Q: What does PBEsol give for LaVO₃ (lanthanum vanadite) in Pm-3m (remark: not the ground state)?
A: The density of states N(E) averaged over approximately E_F ± 0.2 eV is 0.544 states/eV per atom and the spin polarisation near the Fermi level is 22.86 %.

Q: What does PBEsol give for InCuO in Cmme?
A: The cell length a is 5.923 Å, the cell parameter along the b axis is 8.527 Å, the density ρ is 6.410 g/cm3 and the average nearest-neighbor distance is 1.988 Å.

Q: What does PBEsol give for Ga₂N₃Y in Immm?
A: The computed direct band gap is 0.753 eV.

Q: What does PBE give for BiLiO₆Ti₂ in R3 (+1% biaxial strain in the (0001) plane) (remark: doubtful)?
A: The effective mass of electrons is 1.70 m₀.

Task: estimate the PBE0@PBE result for rutile stannic oxide.
Answer: computed E_gap 3.48 eV
When it is measured, the band gap is 3.6 eV (tetragonal).

Q: What does PBE+D3 give for C₇GeSi₈ in Pm (+2% biaxial strain in the (100) plane, other dimensions held)?
A: The density of states N(E) averaged over approximately E_F ± 0.4 eV is 0.078 states/eV per atom.

Task: estimate the PBE result for Ag₂NbO₆Ta in R3 (+2% biaxial strain in the (0001) plane).
Answer: computed E_gap 2.09 eV

Task: estimate the r2SCAN result for CGeSi₂ in P3m1.
Answer: density of states N(E) averaged over approximately E_F ± 0.2 eV 0.122 states/eV per atom

Task: estimate the rSCAN result for HfO₄Zr in P-4m2.
Answer: computed E_gap 4.76 eV

Q: What does PBEsol give for wurtzite ZnTe in P63mc?
A: The computed E_gap is 1.26 eV.
In experiments on ZnTe (P63mc), the band gap is 2.3 eV (nanostructure, micro-photoluminescence of single nanowires at room temperature).

Q: What does PBEsol give for In2GaAlO6 in R3 (on the lattice of Sc2GaAlO6)?
A: The reciprocal of the direction-averaged inverse hole effective mass is 1.959 m₀.

Task: estimate the EAM (force field) result for Ti2PdAg in Pmm2.
Answer: bulk modulus B_0 125 GPa

Task: estimate the PBE+D3(BJ) result for HfSiO₄ (hafnium orthosilicate) in F-43m (-3.6% uniaxial strain along [111]) (remark: without LO-TO splitting).
Answer: highest Γ-point phonon frequency 1070 cm-1
When unstrained HfSiO4 (I41/amd) is measured, the highest zone-centre phonon is 1022 cm⁻¹ (powder, Raman spectroscopy).

Q: What does PBEsol give for a sheet of TlI (thallium(I) iodide)?
A: The lowest zone-centre optic mode frequency (negative when imaginary) is 20.67 cm-1.

Q: What does PBEsol give for marcasite-type osmium diphosphide (+2% uniaxial strain along [100])?
A: The average volume per atom is 14.7 Å^3/atom.
When unstrained OsP2 (Pnnm) is measured, the volume is 14.45 Å³/atom (120 K, diffraction).

Task: estimate the SevenNet-0+D3(BJ) (machine-learned potential) result for ilmenite magnesium metastannate (-1.5% biaxial strain in the (0001) plane).
Answer: strain energy 5.012 meV atom⁻¹ and mean biaxial stress (tension positive) -4.720 GPa

Q: What does PBEsol give for GeO₆Si₂ in C2?
A: The average volume per atom is 13.1 Å^3/atom.

Task: estimate the mBJ result for I₆PbSi in C2.
Answer: computed E_gap 0.98 eV

Task: estimate the LDA result for Ba2LaCu3O7 in Pmmm (remark: doubtful: it includes the strain energy of another functional's geometry).
Answer: formation energy per atom -2.11 eV/atom

Task: estimate the HSE06@PBE result for K₃O₈Ta in I-42m.
Answer: computed direct band gap 5.749 eV

Task: estimate the mBJ result for MgO₂Zn in Cm (+0.75% biaxial strain in the (001) plane).
Answer: computed E_gap 3.74 eV
As measured, Mg0.5Zn0.5O (alloy) has a band gap of 4.5 eV (film, metastable solid solution).

Task: estimate the PET-MAD-S 1.6 (machine-learned potential) result for orthorhombic dinickel germanide (-1% biaxial strain in the (100) plane).
Answer: average volume per atom 11.5 Å^3/atom

Q: What does r2SCAN give for HgIn₂S₄ (mercury indium sulfide) in I-4?
A: The formation energy per atom is -0.60 eV/atom.

Q: What does LDA give for Ga3AlP2As2 in P-4m2?
A: The computed E_gap is 1.04 eV.

Q: What does PBEsol give for MoNbO₅ in Amm2?
A: The cell length a is 3.796 Å, the cell parameter along the b axis is 3.833 Å, the unit-cell parameter c is 12.86 Å, the density ρ is 4.771 g/cm3, the average nearest-neighbor distance is 1.896 Å and the smallest first-neighbour distance of oxygen is 1.820 Å.

Task: estimate the r2SCAN result for MoTa in Cmmm.
Answer: density of states N(E) averaged over approximately E_F ± 0.2 eV 0.709 states/eV per atom and average Fermi velocity 6.628 10⁵ m/s

Q: What does SevenNet-0 (machine-learned potential) give for Nb2RuIrO8 in Cmmm (-1.5% uniaxial strain along [010])?
A: The average volume per atom is 11.5 Å^3/atom.

Task: estimate the r2SCANh result for BrCuPSb in P3m1.
Answer: computed direct band gap 1.250 eV

Q: What does HSE06 give for γ-cuprous bromide in F-43m?
A: The computed E_gap is 2.18 eV.
Experiment gives CuBr (F-43m) a band gap of 3.08 eV (γ, cubic, direct, at low temperature).

Q: What does LDA give for LaPb₃ in Pm-3m?
A: The ν_H is 0.317, the longitudinal wave speed c_L in a polycrystal is 2.872 km s⁻¹, the transverse acoustic velocity v_T in polycrystalline form is 1.487 km s⁻¹ and the Θ_D (elastic) is 163.0 K.

Q: What does PBE give for face-centered cubic palladium (-3% biaxial strain in the (110) plane)?
A: The density of states N(E) averaged over approximately E_F ± 0.2 eV is 2.051 states/eV per atom, the average Fermi velocity is 3.044 10⁵ m/s and the mean biaxial stress (tension positive) is -6.541 GPa.

Task: estimate the PBE result for CoNi₂Ru in F-43m.
Answer: density of states N(E) averaged over approximately E_F ± 0.2 eV 1.392 states/eV per atom, average Fermi velocity 1.850 10⁵ m/s, spin polarisation near the Fermi level -12.88 % and maximum site-projected spin moment 1.850 μB